Compound & Symmetry & Case & Theory & Remark & Result & experiment \\
\hline
MnHgSSe & P3m1 & - & hybrid DFT (HSE06) & not the ground state & net magnetic moment 1.25 μB per atom & - \\
TiTa2SnS8 & P2/m, No. 10 & - & r²SCAN+D3(BJ) & - & volume 20.6 Å³ per atom & - \\
In8Ge3 & C2/m & - & DFT (r2SCAN) & doubtful: the k-mesh, or the interpolation on it, may be too coarse & density of states within about 0.4 eV of the Fermi level 0.417 states/eV per atom & - \\
ordered Zr0.75Ti0.25Se2 & Cmmm, No. 65 & - & DFT (r2SCAN) & - & volume 25.8 Å³ per atom & - \\
TaZnGa2 & P4/mmm & - & MS2 & - & density of states within about 0.2 eV of the Fermi level 0.493 states/eV per atom & - \\
In3Y4Fe2 & P2/m, No. 10 & - & MS-B86bl & - & density of states within about 0.2 eV of the Fermi level 0.616 states/eV per atom; spin polarisation near the Fermi level -14.90 %; largest spin moment on one atom 2.093 μB & - \\
Zr4WMn5 & P4/mmm, No. 123 & at the lattice parameters of Ti4WMn5 & DFT-PBEsol & - & bulk modulus 328 GPa & - \\
GaCl3 & P-1 & - & HSE06+D3 & - & volume 30.9 Å³ per atom & GaCl3 (C2/m): volume = 29.31 Å³/atom (diffraction) \\
Ir7RhNi2 & P3m1 & +1.5% uniaxial strain along [0001] & hybrid DFT (HSE06) & doubtful: the average over energy may be far from the value at the Fermi level itself, and can even change the other way & density of states within about 0.2 eV of the Fermi level 0.882 states/eV per atom & - \\
PtNi4 & I4/m, No. 87 & - & DFT-PBEsol & - & density of states within about 0.2 eV of the Fermi level 1.500 states/eV per atom; spin polarisation near the Fermi level -73.12 %; largest spin moment on one atom 0.635 μB; magnetocrystalline anisotropy (positive for an easy axis) -0.355 meV/atom; magnetocrystalline anisotropy per volume (positive for an easy axis) -4.990 MJ/m³; orbital moment of the most magnetic element 0.024 μB & - \\
TiTa2Fe3 & P4/mmm, No. 123 & - & mBEEF & doubtful & formation energy -0.24 eV per atom & - \\
BaSr3Ti4O12 & Amm2 & - & DFT (r2SCAN) & doubtful & hole mass (harmonic mean over directions) 1.192 m_e & - \\